Simulation summary

| Crystal | Space group | System | Method | Remark | WF [eV] | expt. |
|---|---|---|---|---|---|---|
| Hf₃ZrIn₃ (0001) surface | P6₃/m | film thickness 7.5 Å | r²SCAN | - | 4.2 | - |
| Ni₂GaGe₂ (100) surface | Pmmn | film thickness 4.0 Å | r2SCAN+rVV10 | - | 4.7 | - |
| Zr5AgIn4 | P4/mmm | (101) surface, 9.2 Å film | optB88-vdW | - | 3.6 | - |
| Co₄Pt₄Ni (110) surface | I4/mmm | film thickness 11.2 Å | LDA | - | 5.5 | - |
| TaPt₂Pd (100) surface | Pmmn | film thickness 13.6 Å | r²SCAN | - | 5.0 | - |
| MoRu₂ (0001) surface | P6₃/mmc | film thickness 19.6 Å | HSEsol | - | 4.6 | - |
| Zr₄WZn₃ (110) surface | P4/mmm | film thickness 9.5 Å | r2SCAN+SOC | - | 4.2 | - |
| Mo₂S₂SeTe | - | substitutional arsenic impurity at the sulfur site (site 2 of 2) in a sheet, 8.33% As substitution | HSE06 | doubtful | 5.2 | - |
| HfSTe | - | substitutional bromine impurity at the sulfur site in a sheet, 25% Br substitution | r²SCAN | doubtful | 4.4 | - |
| PtTe₂ | P6₃mc | two-dimensional (2D) nanosheet, 2 monolayers | rev-vdW-DF2 | - | 4.2 | PtTe2 (1T, P-3m1): work function 4.65 eV (single crystal, (001) face, ultraviolet photoelectron spectroscopy) |
| LaNiGa | P63/mmc | (11-20) surface, 8.5 Å film | HSEsol | - | 3.6 | - |
| Ti₅Ru₄Al (101) surface | P4/mmm | film thickness 12.0 Å | HSE06 | - | 3.6 | - |
| Ca2In2Bi3 | - | (001) film, about 10 Å thick ({0001} on the underlying hexagonal axes) | PBEsol | - | 4.1 | - |
| PdCo₂NiGe₂ (11-20) surface | P3m1 | film thickness 6.0 Å | EV93 | doubtful | 4.1 | - |
| Pd₅Zn₄Al (110) surface | P4/mmm | film thickness 4.4 Å | HSE06 | doubtful | 4.5 | - |
| Zr2RuZn | P4/mmm | (110) surface, 9.2 Å film | HSE06 | - | 4.1 | - |